Computed values

Within PET-MAD-S 1.6 (machine-learned potential), YSc4N5 (yttrium scandium nitride) in I4/m, no. 87 (remark: without LO-TO splitting) is found to have an ω_max(Γ) of 567 cm^-1.

Experiment gives Ge (P43212) a bulk modulus of 76 GPa (Ge-III, st12, pressure derivative fixed at 5, compression). Ge-III was studied in GFN1-xTB (tight binding), where its K0 equals 59 GPa.

Within DFT (PBEsol), BiMn2SbO6 in R3, no. 146 (AFM stacking of FM (0001) layers) is found to have a max. atomic spin moment ms of 4.043 Bohr magnetons and an energy referenced to the solution from a ferromagnetic initial guess of 77.69 meV per Mn atom.

Within SevenNet-0 (machine-learned potential), Sn2Ge3C7 in P3m1, no. 156 (remark: doubtful: it relaxed to a cell whose proportions differ from the given one's by over 8%) is found to have a GH of 29.13 GPa, a Young's modulus (Voigt–Reuss–Hill average) of 77.95 GPa, an elastic modulus C11 of 188.0 GPa, an elastic modulus C12 of 84.19 GPa, an elastic modulus C13 of 40.13 GPa and an elastic modulus C33 of 88.37 GPa.

PbHf3O4H6 in Fm-3m (at 12 GPa) was studied in DFT (PBE), where its calculated smallest valence-to-conduction band gap at the same k-point equals 1.687 eV.

Experiment gives unstrained ZnS (β, F-43m) a band gap of 3.6 eV (0 K). zincblende ZnS ((111) in-plane biaxial strain of +1%) was studied in HSE06@PBE, where its calculated band gap equals 3.28 eV.

GaAlAsSb in R3m, no. 160 ([0001] axis strained uniaxially by +2%) was studied in HSE06@PBE, where its calculated band gap equals 0.93 eV.

As measured, unstrained SiC (3C (zinc blende), F-43m) has a highest zone-centre phonon of 797.5 cm⁻¹ (292 K, FTIR reflectance). Within rSCAN, 3C-SiC ([001] axis strained uniaxially by +2.4%) (remark: without LO-TO splitting) is found to have an ω_max(Γ) of 790 cm^-1.

Within r2SCAN meta-GGA, ordered Cd0.25Mg0.75O in Cm, no. 8 (shear strain of +1.8% between the [010] and [001] directions) is found to have a calculated smallest valence-to-conduction band gap at the same k-point of 2.288 eV.

the Ti-Ru-Al compound TiRu2Al in Fm-3m, no. 225 (using the TiNi2Al cell parameters) was studied in DFT (PBE), where its K0 equals 311 GPa.

Cd3Be3S5Se in P3m1, no. 156 was studied in DFT (PBEsol), where its average electron effective mass equals 0.23 m0.

Experiment gives unstrained CrN (orthorhombic antiferromagnetic, Pnma) an ordered moment of 2.36 μB (for Cr, neutron diffraction). CrN (chromium nitride) in I4/mmm, no. 139 ([001] axis strained uniaxially by +2%) was studied in revPBE, where its max. atomic spin moment ms equals 2.170 Bohr magnetons.

An atomically thin sheet of MoS2 (molybdenum sulfide) (under an in-plane biaxial strain of +2%) was studied in REBO (force field), where its total energy per atom referenced to zero strain equals 13.97 meV per atom and its mean in-plane stress (σxx + σyy)/2 (negative in compression) equals 3.720 N/m.

InAlO3 (indium aluminum oxide) in R32, no. 155 ((0001) in-plane biaxial strain of -4.5%) was studied in DFT (PBEsol), where its a-axis length equals 4.959 Å, its unit-cell parameter c equals 14.18 Å, its D_calc equals 6.263 g/cc, its ⟨dNN⟩ equals 1.941 Å, its shortest O nearest-neighbour distance equals 1.886 Å and its longest O–neighbour distance in the first coordination sphere equals 2.033 Å.

CO2 in P3121 was studied in r2SCAN meta-GGA, where its ΔE relative to P6222 equals -174.2 meV per atom.

Within DFT (PBE), Na6Cr2O8BrCl in P4mm, no. 99 is found to have a calculated smallest valence-to-conduction band gap at the same k-point of 2.740 eV.

ordered Ge0.5Sn2.5N4 in Pm, no. 6 was studied in PET-OMAD-S+D3(BJ) (machine-learned potential) (remark: without LO-TO splitting), where its ω_max(Γ) equals 822 cm^-1.

As measured, unstrained Mg2OsH6 (K2PtCl6 type, Fm-3m) has a = 6.683 Å (powder, X-ray and neutron diffraction). Mg2OsH6 (magnesium osmium hydride) in Fm-3m, no. 225 ((111) in-plane biaxial strain of -1.5%) was studied in DFT (PBEsol), where its a-axis length equals 6.566 Å, its D_calc equals 5.749 g/cc, its ⟨dNN⟩ equals 1.828 Å, its shortest Mg nearest-neighbour distance equals 2.303 Å, its longest Mg–neighbour distance in the first coordination sphere equals 2.341 Å and its relative change in the (111) interplanar spacing equals 0.846 %.

PbSnTe2 (lead tin telluride) in R-3m, no. 166 was studied in r2SCAN meta-GGA, where its calculated smallest valence-to-conduction band gap at the same k-point equals 0.480 eV.

ordered Sn0.625Si0.375 in P3m1, no. 156 was studied in MACE-MPA-0 (machine-learned potential), where its formation energy from the elements equals 0.15 eV per atom.

Within vdW-DF-C09, ordered Hg0.5Zn0.5O in P3m1, no. 156 is found to have a formation energy from the elements of -0.97 eV per atom.

An atomically thin sheet of NiO (nickel oxide) (under an in-plane biaxial strain of +2%) was studied in PW91, where its magnetization M equals 0.62 Bohr magnetons per atom.

RuW2NbO8 (ruthenium tungsten niobium oxide) in Cmmm, no. 65 ([001] axis strained uniaxially by +4.5%) was studied in LAK (remark: doubtful), where its density of states within about 0.4 eV of the Fermi energy equals 0.336 states/eV per atom.

Within PET-OMAD-S (machine-learned potential), Li2BiNbO6 (lithium bismuth niobium oxide) in R-3, no. 148 is found to have a lowest q = 0 optical phonon frequency ν_opt (minus sign if imaginary) of 122.6 cm^-1.

InAlSe3 (indium aluminum selenide) in C2/m, no. 12 (+4.5% [100] uniaxial strain, lateral dimensions fixed) was studied in DFT (PBEsol), where its ⟨dNN⟩ equals 2.572 Å, its shortest In nearest-neighbour distance equals 2.564 Å and its longest In–neighbour distance in the first coordination sphere equals 2.737 Å.

An atomically thin sheet of SnPtS2Se2 was studied in RPBE, where its calculated band gap equals 1.03 eV.

Si2CO2 in I-4m2, no. 119 was studied in MACE-MPA-0+D3(BJ) (machine-learned potential) (remark: doubtful: it relaxed to a cell whose proportions differ from the given one's by over 8%), where its GH equals 35.92 GPa, its Young's modulus (Voigt–Reuss–Hill average) equals 93.35 GPa, its elastic modulus C11 equals 306.0 GPa, its elastic modulus C12 equals -9.12 GPa, its elastic modulus C13 equals 22.36 GPa and its elastic modulus C33 equals 95.46 GPa.

ZrTiVN3 (zirconium titanium vanadium nitride) in P3m1, no. 156 ([1-100] axis strained uniaxially by +1.6%) was studied in r2SCAN meta-GGA, where its mean atomic volume equals 10.2 Å^3/atom.

the Co-Ni-Al compound CoNiAl4 in R-3m, no. 166 was studied in DFT-LDA, where its calculated band gap equals 0.00 eV.

Within DFT (PBE), B2 NbRu in Pm-3m, no. 221 is found to have a density of states within about 0.2 eV of the Fermi energy of 1.619 states/eV per atom and an average Fermi velocity of 3.147 10⁵ m/s.

Within DFT (PBE), SnTiO2Se in Pmm2, no. 25 is found to have an average electron effective mass of 0.26 m0.

CdO (cadmium oxide) in F-43m, no. 216 ((110) in-plane biaxial strain of -1%) was studied in DFT (PBEsol), where its total energy per atom referenced to zero strain equals 1.117 meV per atom and its mean in-plane normal stress in the tension-positive convention equals -1.006 GPa.